CdI2-type ZrSe2 by vdW-DF2 => mean atomic volume 28.5 Å3/atom
Pb5S2I6 [C2/m], on the r2SCAN+rVV10 structure by G₀W₀@r2SCAN => calculated smallest direct band-gap energy Eg,dir 2.79 eV; vs experimental value: optical gap 2.0 eV (single crystal, 298 K, approximate value, reflectance)
Cu3SbSe3 [Pnma], on the r2SCAN structure by HISS => calculated smallest direct band-gap energy Eg,dir 1.84 eV
wurtz-stannite Cu2CdSiS4 by OFR2 => mean atomic volume 18.8 Å3/atom; vs experimental value: volume 19.24 Å³/atom (diffraction)
cubic SrTiO3 [Pm-3m] by PET-MAD, harmonic, on a structure that the potential relaxed and DFT didn't (remark: without LO-TO splitting) => highest optical phonon frequency at Γ 522 1/cm; vs experimental value: highest zone-centre phonon 544 cm⁻¹ (cubic perovskite, single crystal, 300 K, infrared ellipsometry)
pyrochlore Yb2Ti2O7 by r2SCAN+rVV10 => spin magnetic moment of Yb 0.90 μB; vs experimental value: ordered moment 0.87 μB (for Yb, neutron powder diffraction)
L12 ScAl3 [#221] by r2SCAN => E_f -0.48 eV/atom; vs experimental value: formation enthalpy -174 kJ/mol (L12 ordered cubic, 300 K)
barium iron selenide (BaFe2Se3) [#62] by r2SCAN+D4 => mean atomic volume 25.0 Å3/atom; vs experimental value: volume 25.21 Å³/atom (300 K, diffraction)
Sr(NO3)2 [#205] by optB86b-vdW => mean atomic volume 12.9 Å3/atom; vs experimental value: volume 13.09 Å³/atom (diffraction)
rutile MgF2 [P42/mnm], on the r2SCAN structure by HSE06 => calculated bandgap 9.44 eV; vs experimental value: band gap 12.4 eV (reflectance)
Ce3Al [P63/mmc] by revPBE => magnetization M 0.49 Bohr magnetons per atom
lanthanum nickel carbide (LaNiC2) [#38] by revTPSS => E_f -0.29 eV/atom